Simulation summary

According to r2SCAN+D3(BJ), Ba2MgH6 (Fm-3m, no. 225) has an atomic volume of 14.4 Å3/atom.
According to DFT-r2SCAN, ordered Mg0.5Cd0.25Zn0.25O (P-4m2, no. 115) (P = 2 GPa) has an atomic volume of 12.7 Å3/atom.
According to DFT (LDA), HfPtCu4 (F-43m, no. 216) has an atomic volume of 12.7 Å3/atom.
According to DFT-r2SCAN, BaZrO3 (I4/mcm) has an atomic volume of 14.9 Å3/atom. When BaZrO3 (Pm-3m) is measured, the volume is 14.73 Å³/atom (diffraction).
At the DFT (LDA) level, MnRhTe (F-43m, no. 216) shows an atomic volume of 18.1 Å3/atom.
According to DFT-HSE06, MgCu2Ga (C2/m, no. 12) has an atomic volume of 14.4 Å3/atom.
According to SCAN, CsBiF4 (P4/mmm, no. 123) has an atomic volume of 18.7 Å3/atom.
At the DFT-HSE06 level, LaYV2O8 (I-4, no. 82) shows an atomic volume of 12.6 Å3/atom.
At the DFT-HSE06 level, CuAs3O8 (C2/m, no. 12) (remark: doubtful: it relaxed to a cell whose proportions differ from the given one's by over 8%) shows an atomic volume of 14.3 Å3/atom.
According to DFT-PBEsol, ordered GaP0.25As0.75 (I-42m, no. 121) has an atomic volume of 22.0 Å3/atom.
At the r2SCAN+D3(BJ)-ATM level, Zr5Mo (C2/m) (-1.2% biaxial strain in the (001) plane) shows an atomic volume of 21.3 Å3/atom.
According to rVV10, NbSn2S2Se4 (P3m1) has an atomic volume of 24.6 Å3/atom.
According to DFT-PBEsol, Sb2B3P4As (R3m, no. 160) has an atomic volume of 17.0 Å3/atom.
According to AM05, HfMo2O (Cmmm, no. 65) has an atomic volume of 14.1 Å3/atom.
According to HSE06+D3(BJ), ZnBiI (Cmcm, no. 63) has an atomic volume of 34.1 Å3/atom.
According to PET-OMAD-S (machine-learned potential), AgLu2AsSe2 (I-4m2, no. 119) has an atomic volume of 29.1 Å3/atom.